Simulation summary

Crystal; Space group; Case; experiment; Method; Remark; Atomic volume [Å³ per atom]
ruthenium monoaluminide (RuAl); Pm-3m; CsCl-type structure; volume 13.39 Å³/atom (diffraction); RPBE; -; 13.8
Pt5Al3; Pbam; -; -; rev-vdW-DF2; -; 14.7
α-moly disilicide; I4/mmm; -; volume 13.42 Å³/atom (diffraction); rev-vdW-DF2; -; 13.6
copper (Cu); Fm-3m; -; volume 11.58 Å³/atom (diffraction); r2SCAN meta-GGA; -; 11.4
tungsten tetraboride (WB4); P63/mmc; -; -; rev-vdW-DF2; -; 8.3
Co5B16; Pmma; -; -; rev-vdW-DF2; -; 7.2
WAl4; Cm; -; -; rev-vdW-DF2; -; 16.1
B6C; Cmcm; -; volume 8.21 Å³/atom (diffraction); rev-vdW-DF2; -; 7.7
Cu2P7; C2/m; -; -; rev-vdW-DF2; -; 17.9
CrB-type HfAl; -; -; -; rev-vdW-DF2; -; 18.8
khatyrkite (copper dialuminide); -; -; volume 14.96 Å³/atom (diffraction); rev-vdW-DF2; -; 14.8
Zr7P4; C2/m; -; -; rev-vdW-DF2; -; 18.5
CdCl2-type cobaltous chloride; R-3m; -; volume 21.09 Å³/atom (diffraction); rev-vdW-DF2; open d shells are described poorly without a U; 20.4
nickelous bromide (NiBr2); R-3m; -; volume 24.21 Å³/atom (diffraction); rev-vdW-DF2; open d shells are described poorly without a U; 23.3
Hf3P2; Pnma; -; volume 17.84 Å³/atom (293 K, diffraction); rev-vdW-DF2; -; 17.9
vanadium(IV) chloride (VCl4); P21/c; -; -; rev-vdW-DF2; open d shells are described poorly without a U; 28.6